formula & symmetry & case & functional & remark & result & measured \\
\hline
HI & Cmc2$_{1}$ & under 1 GPa & HSE06+D3 & - & volume 26.8 Å³/atom & HI (C2/c) at ambient pressure: volume = 28.91 Å³/atom (diffraction) \\
ordered In$_{0.5}$Al$_{0.5}$O & Cm & - & HISS & - & theoretical smallest direct gap 1.259 eV & - \\
Cl$_{2}$OS & P2$_{1}$/m & - & r2SCAN+D3(BJ)-ATM & - & static permittivity 3.5 & - \\
Cr2Fe & Cmcm & - & OFR2 & doubtful: it includes the strain energy of another functional's geometry & energy of formation 0.16 eV/atom & - \\